compound  symmetry  case  method  remark  result  measured
Ga3AlC2O2  #42  -  HSE06  -  ρ 5.101 g/cm^3; mean NN distance 1.918 Å; lattice parameter a 6.648 Å; b lattice parameter 6.664 Å; lattice constant c 8.586 Å; average bond length from Al to its 4 closest atoms 1.916 Å  -
Sr2OIBr  Ima2  -1.5% biaxial strain in the (100) plane  PBEsol  -  cell volume per atom 28.2 Å3/atom  -
Mg6SSe2Te3  #6  -1.2% (100) biaxial strain  r2SCAN  -  cell volume per atom 28.7 Å3/atom  -
ScPt5Si  P4/mmm  -  MACE-MPA-0 (machine-learned potential)  -  cell volume per atom 15.9 Å3/atom  -
TaMoSe3Te  P3m1  -  HSE06+D3(BJ)  -  cell volume per atom 20.6 Å3/atom  -
AlIn3As2P2  #42  -  PET-OMAD-S (machine-learned potential)  -  ΘD (elastic) 278.3 K  -
Lu2CoNi3  R-3m  -  r²SCAN+rVV10  -  density of states within about 0.2 eV of the Fermi energy 0.689 states/eV per atom; degree of spin polarisation around EF -27.62 %; largest atomic spin magnetic moment 1.593 μB  -
Ta2LiNaS4  #164  -  LDA (VWN)  -  calculated minimum direct band gap 1.471 eV  -
PdNi2Ge4  R-3m  +1.5% biaxial strain in the (0001) plane  GAM  -  density of states within about 0.2 eV of the Fermi energy 0.365 states/eV per atom; energy difference ΔE with respect to the unstrained lattice 4.136 meV per atom; avg. in-plane stress (+ = tension) 2.903 GPa  -
ZnCdTl2F6  #123  -  LDA  -  calculated band gap Eg 3.24 eV  -
RhRuLa  #74  -  PBEsol  -  ΔEf -0.39 eV/atom  -
CaAl2O4  P21/m  -1.6% biaxial strain in the (001) plane  HSE06  -  lattice parameter a 5.459 Å; b lattice parameter 3.706 Å; lattice constant c 7.095 Å; ρ 3.726 g/cm^3; mean NN distance 1.931 Å; min. O–1NN distance 1.860 Å  CaAl2O4 (P21/m): a = 5.556, b = 3.763, c = 7.056 Å (on the paper's own axes); unstrained CaAl2O4 (P21/c): density 2.98 g/cm³ (printed as relative density)
CrB-type ScSi  Cmcm  at 2.5 GPa  HSEsol  -  calculated band gap Eg 0.00 eV  ScSi (Cmcm) at ambient pressure: band gap 0 eV (metallic, no gap)
Pt2CaBP  #107  lattice fixed to that of CaCo2BP  r²SCAN+rVV10  -  density of states within about 0.2 eV of the Fermi energy 0.289 states/eV per atom  -
Ag3K3Sb2  #166  -  HSE06  -  calculated band gap Eg 1.77 eV  -
Cd4ZnBeSe6  #8  -  HSE12s+SOC  -  calculated minimum direct band gap 1.988 eV; orientationally averaged effective hole mass (harmonic average) 0.349 m_e  -
ilmenite-type MnNiO3  R-3  -1% biaxial strain in the (0001) plane  PBEsol  -  lowest zone-center optical phonon frequency (negative if imaginary) 198.7 cm⁻¹  -
LaRbO2  #194  -  HSE06  -  calculated minimum direct band gap 5.028 eV  -
Mo4CoNb  #35  +1.6% (001) biaxial strain  PBEsol  without LO-TO splitting  maximum zone-center phonon frequency (no LO-TO splitting) 272 cm⁻¹  -
AlB2PAs2  Imm2  +2% uniaxial strain along [010]  optB86b-vdW  -  calculated band gap Eg 0.65 eV  -
HfTiMnRu  P4mm  -  PET-OMat-S (machine-learned potential)  -  lowest zone-center optical phonon frequency (negative if imaginary) 113.2 cm⁻¹  -
VO2At  #63  -  rVV10  -  ΔEf -1.92 eV/atom  -
Al2HgSe2  #166  -  PET-OMAD-S (machine-learned potential)  doubtful: it relaxed to a cell whose proportions differ from the given one's by over 8%  cell volume per atom 26.3 Å3/atom  -
Al2PtMo5  #115  -  PBEsol  without LO-TO splitting  maximum zone-center phonon frequency (no LO-TO splitting) 363 cm⁻¹  -
CoGaLa2O6  #148  lattice fixed to that of La2InGaO6  PET-OMat-S (machine-learned potential)  without LO-TO splitting  maximum zone-center phonon frequency (no LO-TO splitting) 536 cm⁻¹  -
RbCa2O6At  R-3  -  PBEsol  without LO-TO splitting  maximum zone-center phonon frequency (no LO-TO splitting) 661 cm⁻¹  -
AgPt2Pd2Eu  #44  -  vdW-DF-cx+U  -  net magnetic moment μ 1.16 μ_B/atom  -
IrV6Ge  #200  -  r2SCAN  -  electrical resistivity at 300 K 99.1 micro-ohm cm  -
RuMnTe4  P2/m  -  HSE06  -  net magnetic moment μ 0.50 μ_B/atom  -
Ba2TaSnO6  P4/mmm  at 8 GPa  PBEsol  -  cell volume per atom 13.5 Å3/atom  -
YSc2S3  P-3m1  -  TM  -  density of states within about 0.2 eV of the Fermi energy 0.480 states/eV per atom  -
Hg2CdMgSe4  #121  -1.6% [100] uniaxial strain  PBEsol  without LO-TO splitting  maximum zone-center phonon frequency (no LO-TO splitting) 272 cm⁻¹  -